Simulation summary

1. orthorhombic FrK3I4 [Cmmm]: r2SCAN+D3(BJ)-ATM (remark: without LO-TO splitting) highest-frequency Γ mode without LO–TO splitting 123 cm-1
2. rhombohedral Ba3NiO4 [R-3c], +2.4% [11-20] uniaxial strain: HSE06 (remark: without LO-TO splitting) highest-frequency Γ mode without LO–TO splitting 670 cm-1
3. tetragonal MoP [I4_1md]: HSE06 (remark: without LO-TO splitting) highest-frequency Γ mode without LO–TO splitting 456 cm-1 [experiment: MoP (P-6m2): highest zone-centre phonon 409 cm⁻¹ (single crystal, Raman at room temperature)]
4. orthorhombic InSbSe3 [Cmc2_1], +3% [100] uniaxial strain: MACE-MPA-0+D3(BJ) (machine-learned potential) (remark: without LO-TO splitting) highest-frequency Γ mode without LO–TO splitting 205 cm-1
5. MgIrRhAl [F-43m]: rev-vdW-DF2 (remark: without LO-TO splitting) highest-frequency Γ mode without LO–TO splitting 351 cm-1
6. tetragonal CuGa3As2Se2 [P-4m2]: PET-OMat-S (machine-learned potential) (remark: without LO-TO splitting) highest-frequency Γ mode without LO–TO splitting 260 cm-1
7. WMoS3Se [P3m1], +1.2% uniaxial strain along [0001]: rev-vdW-DF2 (remark: without LO-TO splitting) highest-frequency Γ mode without LO–TO splitting 454 cm-1
8. Y2MoAl3 [R-3m]: PET-OMat-S (machine-learned potential) (remark: without LO-TO splitting) highest-frequency Γ mode without LO–TO splitting 351 cm-1
9. hexagonal Ge2Bi2Te5 [P-3m1]: rVV10 (remark: without LO-TO splitting) highest-frequency Γ mode without LO–TO splitting 146 cm-1
10. orthorhombic Na2GeBr4 [Cmmm], at the lattice parameters of Na2SnBr4: r2SCAN (remark: without LO-TO splitting) highest-frequency Γ mode without LO–TO splitting 189 cm-1
11. hexagonal BaPt2Zn3 [P6/mmm]: PBEsol (remark: without LO-TO splitting) highest-frequency Γ mode without LO–TO splitting 209 cm-1
12. antimonselite (Sb2Se3), [001] axis strained by +2%, remaining dimensions unchanged: HSE06+D3 (remark: without LO-TO splitting) highest-frequency Γ mode without LO–TO splitting 243 cm-1 [experiment: Sb2Se3 (Pnma): highest zone-centre phonon 213 cm⁻¹ (at 300 K, by Raman spectroscopy, on a single crystal)]